Computed values

* wurtzite BeS [P63mc]: DFT (PBEsol) volume 14 Å³ per atom
* ordered ScAl0.5Ga0.5O3 [No. 8], (010)-plane biaxial strain: +2.4%: PET-OMat-S (machine-learned potential) volume 12 Å³ per atom
* half-Heusler PtSbSc: AM05 formation energy -1.2 eV per atom
* SnGeS2 [Cmc21]: r2SCAN meta-GGA (remark: doubtful) hole mass (harmonic mean over directions) 0.363 m_e
* rutile hafnium(IV) oxide, +2% uniaxial strain parallel to [110]: DFT (PBEsol) volume 13 Å³ per atom; vs experimental value: unstrained HfO2 (P21/c): volume = 11.53 Å³/atom (diffraction)
* Co2NiSi6 [No. 164]: DFT (PBEsol) lattice constant a 3.759 Å, lattice constant c 9.266 Å, density 5.054 g/cm³, mean distance to the nearest neighbour 2.285 Å, shortest distance from Ni to its first shell of neighbours 2.318 Å, longest distance from Ni to its first shell of neighbours 2.359 Å
* Al12W [No. 204]: DFT (PBE) volume 17 Å³ per atom
* CuSi4 [No. 68]: DFT (PBEsol) volume 14 Å³ per atom
* CuLi2 [No. 160]: DFT (PBE) mean Fermi velocity 8.291 10⁵ m/s
* Mo2SSe3 [P-3m1]: HSE06@PBE computed smallest direct gap 1.953 eV
* GeO4Ti [No. 30], using the SnGeO4 cell parameters: LAK computed band gap 2.5 eV
* SSeW [No. 164]: PBE+D3(BJ) computed smallest direct gap 1.715 eV; vs experimental value: SSeW (alloy, P63/mmc): optical gap = 1.77 eV (1 layer, micro-photoluminescence peak)
* Mn3Ni2Si [Fd-3m]: DFT (PBE) volume 13 Å³ per atom
* AuCu2Sn3 [No. 8], (001)-plane biaxial strain: -0.75%: MACE-MPA-0 (machine-learned potential) volume 21 Å³ per atom
* GeSi4C5 [R3m]: DFT (PBE) formation energy -0.1 eV per atom
* MoSTe [No. 156], (0001)-plane biaxial strain: -0.5%: PBE+D3(BJ) lattice constant a 3.303 Å, lattice constant c 25.78 Å, density 6.969 g/cm³, mean distance to the nearest neighbour 2.536 Å, shortest distance from S to its first shell of neighbours 2.410 Å, longest distance from S to its first shell of neighbours 2.434 Å
* Cu3GaNi3Ta [No. 47]: DFT (PBEsol) density of states within about 0.2 eV of the Fermi level 0.952 states/eV per atom
* AlBN2 [No. 156], (0001)-plane biaxial strain: +2%: HSE06@PBE computed smallest direct gap 6.202 eV
* ClNPb2 [No. 166]: PET-MAD-S 1.6 (machine-learned potential) (remark: without LO-TO splitting) highest zone-center phonon 377 cm⁻¹
* Ag2Co3 [No. 166]: DFT (PBEsol) volume 13 Å³ per atom
* zinc-blende aluminium nitride: optB88-vdW Poisson's ratio (Hill average) 0.239, Vickers hardness (empirical estimate) 18.04 GPa, longitudinal speed of sound in a polycrystal 10.49 km/s, transverse speed of sound in a polycrystal 6.143 km/s, elastic Debye temperature 918.8 K; vs experimental value: AlN (P63mc): Poisson's ratio = 0.25 (ceramic, hot-pressed), Knoop hardness = 1200 kgf/mm² (ceramic, 100 g load), longitudinal speed of sound = 10.4 km/s, transverse speed of sound = 6.27 km/s (ceramic, density 3.23 g/cm3), Debye temperature = 950 K
* Cd4CuRh [No. 97]: DFT (PBE) (remark: doubtful: the k-mesh, or the interpolation on it, may be too coarse) density of states within about 0.2 eV of the Fermi level 0.222 states/eV per atom
* K2AgCoF6 [Fm-3m], +1% biaxial strain in the (001) plane, other dimensions held: PET-OMat-S (machine-learned potential) energy relative to the unstrained cell 1.115 meV/atom, mean in-plane stress, positive in tension 1.138 GPa
* AlGa2N3 [No. 156]: r2SCAN meta-GGA volume 11 Å³ per atom